r²SCAN predicts that ScGaAlN₃ [I4mm, tetragonal] (at 2.5 GPa) (remark: without LO-TO splitting) has an ω_max(Γ) of 751 cm-1.

HISS predicts that Y₂CuGa [Fm3̄m, cubic] (remark: without LO-TO splitting) has an ω_max(Γ) of 168 cm-1.

r2SCAN+rVV10 predicts that PbNb₂O₆ [C2/m, monoclinic] (remark: doubtful) has a m_h* (harmonic average over directions) of 0.729 m_0.

HSE06 predicts that GaAl2As3 [I-4m2] has a calculated minimum direct band gap of 2.119 eV.

r²SCAN predicts that ZrNbAlC [P3̄m1, trigonal] has a formation energy from the elements of -0.7 eV per atom.

GAM predicts that CaZrP₂ [R3̄m, rhombohedral] has an average DOS within approximately ±0.2 eV of the Fermi level of 0.136 states/eV per atom.

PBEsol gives Y₃Au₂Ge [P4/mmm, tetragonal] a c-axis resistivity–mean free path product of 20.73 10⁻¹⁶ Ω m².

MGGAC predicts that Cd₃Zn₂Te₅ [Imm2, orthorhombic] has a calculated E_gap of 2.2 eV. When Zn0.40Cd0.60Te (alloy, F-43m) is measured, the band gap is 1.84 eV (film, 4.5 K, exciton photoluminescence plus binding energy).

PBE0 predicts that InGaSb₂ [P4̄m2, tetragonal] (3 + 3 superlattice) (remark: doubtful: differences from other cells or methods may come from unequal k-meshes, smearings or other settings) has a calculated E_gap of 0.9 eV. When Ga0.5In0.5Sb (alloy, F-43m) is measured, the band gap is 0.43 eV.

PBEsol gives Lu₅YO₉ [P31m, trigonal] a low-frequency dielectric constant of 21.

PET-MAD-S 1.6 (machine-learned potential) predicts that NbPd₂ [C2/m, monoclinic] has a cell volume per atom of 16 Å³ per atom.

HSE06 gives AuNiS₂ [R3̄m, rhombohedral] (remark: without LO-TO splitting) an ω_max(Γ) of 418 cm-1.

HSE06 gives Sc₂InAuO₆ [P1̄, triclinic] a calculated E_gap of 3.3 eV.

HSE06 predicts that NiSn₄ [I4/mmm, tetragonal] (-1.2% biaxial strain in the (001) plane) has a cell volume per atom of 23 Å³ per atom.

r²SCAN gives FeRh₂In [P4/mmm, tetragonal] (at 9 GPa) an average DOS within approximately ±0.2 eV of the Fermi level of 0.573 states/eV per atom, an average v_F of 3.358 10⁵ m/s, a spin polarization near E_F of -44.76 % and a largest on-site spin moment of 3.436 Bohr magnetons.

PET-OMAD-S (machine-learned potential) gives Pb₂SiS₄ [Ama2, orthorhombic] a formation energy from the elements of -0.6 eV per atom.